PET-MAD-S 1.6 (machine-learned potential) predicts that monoclinic magnesium sesquicarbide (C2/m, No. 12) ((100) in-plane biaxial strain of -1.5%) (remark: without LO-TO splitting) has a top optical phonon of 1755 cm⁻¹.
hybrid DFT (HSE06) gives SnTaGe2 (P3m1) an energy of formation of 0.33 eV per atom.
hybrid DFT (HSE06) gives Ca8SnGeP2 (I4/mmm) (at 2 GPa) a lowest optical phonon at the zone centre (negative if imaginary) of 76.28 cm⁻¹.
DFT-LDA gives monoclinic WMoGe2Si2 (C2/m, No. 12) a volume of 14.0 Å³ per atom.
r2SCAN+rVV10 predicts that tetragonal V-Ni compound V3Ni2 (I4/mmm, No. 139) has a density of states within about 0.2 eV of the Fermi level of 0.861 states/eV per atom.
hybrid DFT (HSE06) gives BaMgPH (P63mc) (-2% biaxial strain in the (0001) plane) (remark: without LO-TO splitting) a top optical phonon of 1191 cm⁻¹.
DFT (PBEsol) predicts that tetragonal Ti2N2O (I4/mmm, No. 139) (remark: doubtful) has a mean electron mass of 0.23 electron masses.
DFT (r2SCAN) gives ScIn2AlN4 (I-4) a lattice constant a of 4.802 Å, a lattice constant c of 9.621 Å, a density of 5.352 g/cm³ and a mean distance to the nearest neighbour of 1.995 Å.
DFT (r2SCAN) predicts that TiAl3-type Pd3V ((001) in-plane biaxial strain of -2%) has a volume of 14.2 Å³ per atom. In the lab, unstrained Pd3V (I4/mmm) shows a volume of 14.34 Å³/atom (diffraction).
r2SCAN+D3(BJ) predicts that monoclinic ordered Hf0.75Ti0.25O2 (C2/m, No. 12) (remark: without LO-TO splitting) has a top optical phonon of 813 cm⁻¹.
DFT (r2SCAN) gives Y6Mg2AlIn3 (I4mm) (remark: without LO-TO splitting) a top optical phonon of 238 cm⁻¹.
DFT (r2SCAN) predicts that tetragonal PdBaSiGe2 (I4mm, No. 107) has a density of states within about 0.2 eV of the Fermi level of 0.378 states/eV per atom.